crystal	symmetry	system	functional	remark	result	expt.
Mo2Sn2N5F5	Pm, no. 6	+2.25% shear strain between [001] and [010]	PET-MAD-S 1.6 (machine-learned potential)	doubtful: the cells may differ in a second way, such as a distortion that only some of them made, so their differences needn't come from the stated change	energy difference ΔE with respect to the unstrained lattice -35.56 meV atom⁻¹; τ 0.470 GPa	-
HfSiC2	R3m, no. 160	-	PBE+SOC	doubtful: it includes the strain energy of another functional's geometry	formation enthalpy -0.06 eV per atom	-
SnTiPb2O6	P4/mmm, no. 123	-	DFT (LDA)	-	compression modulus 190 GPa	-
PtTe	R-3m	+2% biaxial strain in the (0001) plane, other dimensions held	r2SCAN+rVV10	-	computed band gap E_g 0.00 eV	unstrained PtTe (R-3m): band gap 0 eV (a metal, no gap)
Al3GaIn2N6	Cm, no. 8	-3.6% biaxial strain in the (001) plane, other dimensions held	PBE+D4	doubtful	hole conductivity effective mass (directional harmonic mean) 1.064 mₑ	-
SrSnO3	Imma	-0.75% biaxial strain in the (001) plane	rigid-ion Morse (force field)	-	energy difference ΔE with respect to the unstrained lattice 1.372 meV atom⁻¹; mean in-plane stress σ_∥ (positive = tensile) -2.229 GPa	-
ordered MoS1.5Se0.5	P-6m2, no. 187	P-6m2 order with 20% unlike pairs	PET-MAD-S 1.6+D3(BJ) (machine-learned potential)	-	cell volume per atom 18.5 Å^3/atom	-
V4Zn5	I4/mmm	-	DFT (LDA)	-	cell volume per atom 12.8 Å^3/atom	volume 14.22 Å³/atom (diffraction)
Cs2NaFeF6	Fm-3m	-	DFT-PBEsol	-	cell volume per atom 16.5 Å^3/atom	volume 16.68 Å³/atom (diffraction)
SiO2	P6222	+1.5% uniaxial strain along [1-100], other dimensions held	DFT-r2SCAN	-	avg. NN distance r_NN 1.614 Å; shortest center-to-vertex distance in the O coordination polyhedron 1.612 Å; longest center-to-vertex distance in the O coordination polyhedron 1.615 Å	-
FeCoO2	P3m1	-1.5% uniaxial strain along [0001]	DFT-PBEsol	doubtful	mean ε_trans 0.514 %	-
AgKGeS3	P2_1, no. 4	-	DFT-r2SCAN	-	cell volume per atom 25.3 Å^3/atom	-
BaHgGeSe4	Ama2	-	LAK	-	computed band gap E_g 1.82 eV	band gap 2.49 eV (powder)
ordered W0.5Mo0.5SSe	P-6m2, no. 187	+1% biaxial strain in the (0001) plane	PBE+D3(BJ)	-	lowest zone-center optical phonon frequency (negative if imaginary) 31.56 cm⁻¹	-
GeSiO4	P21/c	-2.4% biaxial strain in the (010) plane	rigid-ion Morse (force field)	-	energy difference ΔE with respect to the unstrained lattice 19.09 meV atom⁻¹; mean in-plane stress σ_∥ (positive = tensile) -14.70 GPa	-
Mg4As2Te	P-6m2	-	DFT-PBEsol	-	formation enthalpy -0.42 eV per atom	-
ordered Hf0.5Ti0.5O2	I4_1md, no. 109	+0.75% biaxial strain in the (001) plane	DFT-PBE	doubtful	m_e* 1.38 mₑ	-
CoMnB2	P2_1/m, no. 11	-	DFT-PBEsol	-	average DOS within approximately ±0.2 eV of the Fermi level 0.661 states/eV per atom; spin polarisation in the vicinity of the Fermi level -45.43 %; largest atomic spin magnetic moment 1.502 μB	-
Ti3WSi4	Pmm2, no. 25	-	PET-MAD-S 1.6 (machine-learned potential)	-	cell volume per atom 14.6 Å^3/atom	-
zinc-blende mercuric selenide	F-43m, no. 216	+2.4% biaxial strain in the (111) plane	DFT (LDA)	-	energy difference ΔE with respect to the unstrained lattice 9.019 meV atom⁻¹; mean in-plane stress σ_∥ (positive = tensile) 2.135 GPa	-
WMo3S6Se2	Cm	+3% biaxial strain in the (100) plane	PBE+D3(BJ)	-	hole conductivity effective mass (directional harmonic mean) 0.649 mₑ; energy difference ΔE with respect to the unstrained lattice 24.88 meV atom⁻¹; mean in-plane stress σ_∥ (positive = tensile) 7.243 GPa	-
gadolinium oxybromide	P4/nmm, no. 129	-	DFT-PBEsol	-	cell volume per atom 20.4 Å^3/atom	-
half-Heusler TiPdSn	F-43m	-	DFT-PBEsol	doubtful	relative permittivity ε_r (electronic contribution, averaged over directions) 23.22; static refractive index n(0) averaged over directions 4.819	-
t-zirconium dioxide	-	+3% uniaxial strain along [110]	DFT-PBEsol	-	m_e* 0.73 mₑ	-